DFT results

HSE06 predicts that Sc₂GaAlN₄ (#8) (-4.5% biaxial strain in the (001) plane) has a calculated band gap of 2.4 eV.
PBEsol gives MoP (#187) (-3% uniaxial strain along [11-20], other dimensions held) a calculated band gap of 0.0 eV. Experimentally, unstrained MoP (P-6m2) has a band gap of 0 eV (a metal, no gap).
rev-vdW-DF2 predicts that WOTe (#187) has a calculated band gap of 0.0 eV.
LDA gives LaAgZn (#187) a calculated band gap of 0.0 eV.
PBEsol gives Ag₂Cu₃Se₄ (#215) (+1.6% biaxial strain in the (001) plane) a calculated band gap of 0.0 eV.
MS2 gives cubic BaTiO₃ (+5.4% shear strain between [001] and [110]) a calculated band gap of 2.0 eV. In the lab, unstrained BaTiO3 (Pm-3m) shows a band gap of 3.41 eV (thermal gap from high-temperature equilibrium conductivity (above 600 C), conductivity minimum vs PO2).
r²SCAN predicts that rutile TaO₂ (-0.5% biaxial strain in the (001) plane) has a calculated band gap of 0.0 eV. When TaO2 (P42/mnm) is measured, the band gap is 0.3 eV (film, spectroscopic ellipsometry).
HSE06 predicts that CdPbSe₂ (#187) has a calculated band gap of 0.0 eV.